Simulation summary

(10-11)-oriented hexagonal lanthanum oxide surface, 8.9 Å film by hybrid DFT (HSE06) => computed bandgap 2.1 eV; vs experimental value: bulk La2O3 (P-3m1): band gap 5.34 eV (optical spectra)
Sc2PN (space group P4/mmm, tetragonal) by DFT (LDA) => computed bandgap 0.0 eV
Cs2RuF2I4 (space group I4/mmm, tetragonal) by DFT (r2SCAN) => computed bandgap 1.0 eV
(1 0 0)-oriented Pt3Ni surface (space group I4/mmm, tetragonal), 3.8 Å film by PBEsol+DMFT => computed bandgap 0.0 eV
(0 1 0)-oriented SmSeO3Cl surface (space group Pnma, orthorhombic), 3.6 Å film by hybrid DFT (HSE06) => computed bandgap 3.4 eV
RuNi8 (space group I4/mmm), (100) surface, 11.2 Å film by hybrid DFT (HSE06) => computed bandgap 0.0 eV
(1 1 0)-oriented Nb5W3 surface (space group P4/mmm, tetragonal), 11.4 Å film by r²SCAN+SOC => computed bandgap 0.0 eV
(10-10)-oriented Sc3CoIn3Ge2 surface (space group P-62m, hexagonal), 18.2 Å film by hybrid DFT (HSE06) => computed bandgap 0.0 eV